Compound, Space group, System, measured, Theory, Calculated lowest direct bandgap [eV]
Ge₃Si₃N₈, P6̄, ε_biax = +0.75% in the (0001) plane, -, PBE, 2.834
alpha-quartz SiO2, P3221, -, "SiO2 (P42/mnm): optical gap = 8.75 eV (single crystal, 290 K, optical absorption threshold)", PBE, 5.976